Simulation summary

Calculations on SrHfCu<sub>8</sub>Ge<sub>2</sub> in Cmmm with PET-OMAD-S (machine-learned potential) yield a volume of 14.5 Å³ per atom.

Calculations on CuPt-ordered InAlP<sub>2</sub> with MS2 yield a volume of 22.9 Å³ per atom.

In the lab, Fe3O4 (Fd-3m) shows a volume of 10.56 Å³/atom (diffraction). With GGA-PBE, we obtain for inverse spinel Fe<sub>3</sub>O<sub>4</sub> (remark: not the ground state) a volume of 11.0 Å³ per atom.

Calculations on K4ZnPAs in R3m with GGA-PBEsol yield a volume of 34.5 Å³ per atom.

Calculations on NaLiHg in P-6m2 with SevenNet-0 (machine-learned potential) yield a volume of 24.6 Å³ per atom.

Calculations on In5Al3N8 in C2/m with r²SCAN yield a volume of 11.0 Å³ per atom.

With GGA-PBEsol, we obtain for Nb<sub>6</sub>BiSb in Pm-3 a volume of 18.3 Å³ per atom.

Calculations on Ba<sub>2</sub>ZrSnO<sub>6</sub> in P4/mmm (-1.2% equibiaxial strain in (110)) with GGA-PBEsol yield a volume of 14.1 Å³ per atom.